DFT results

formula, space group, system, method, remark, result, experimental value
LaO₇ScSi₂, "C2, no. 5", "N incorporated on the O sublattice (site 3 of 4), 4.76% N", GGA-PBE, -, theoretical widest gap in the density of states around EF 2.811 eV; theoretical energy gap between occupied and unoccupied states 1.094 eV, -
ordered Ga₀.₅Al₀.₅P, "R3m, no. 160", "neutral Al on the Ga site, 28-atom cell, from the pure elements", GGA-PBE, doubtful: it includes the strain energy of another functional's geometry, formation energy E_f -0.46 eV, -
(112̄0)-oriented ordered Cd₀.₅Zn₀.₅Se surface, "R3m, no. 160", 4.1 Å film, HSE06@PBE, -, theoretical band gap Eg 3.00 eV, "bulk Cd0.5Zn0.5Se (alloy, F-43m): band gap 2.1 eV (experimental value quoted from Adachi's 2009 compilation)"
ordered AlAs₀.₅Sb₀.₅, "R3m, no. 160", "P incorporated on the Sb sublattice, 1 in 7", GGA-PBEsol, -, substitution energy -1.03 eV, -
AlGa₂NP₂, "Imm2, no. 44", -, GGA-PBEsol, -, hole conductivity effective mass (directional harmonic mean) 0.212 m0; G_VRH 59.94 GPa; E_Hill 151.6 GPa; ν_VRH 0.265; Vickers hardness (empirical model) 9.051 GPa, -
(110)-oriented half-Heusler NiSbSc surface, "F4̄3m, no. 216", 6.4 Å film, GGA-PBEsol, -, average nearest-neighbor distance 2.531 Å; height difference between the highest and lowest nuclei in the film 4.541 Å; minimum nearest-neighbour distance 2.439 Å, -
Ag₃Br₄Cu, "P4̄3m, no. 215", -, GFN1-xTB (tight binding), -, hole conductivity effective mass (directional harmonic mean) 2.564 m0; G_VRH 6.48 GPa; E_Hill 18.47 GPa; highest Γ-point phonon frequency of the simulation cell 175.0 cm^-1; energy relative to the composition-weighted average of AgBr and CuBr in their F4̄3m forms -13.45 meV atom⁻¹; ν_VRH 0.425, -
RbH, I4/mmm, "neutral H interstitial, under -2% of biaxial strain in the (001) plane, 32-atom cell", GGA-PBEsol, doubtful, net spin magnetisation per cell 1 Bohr magnetons, -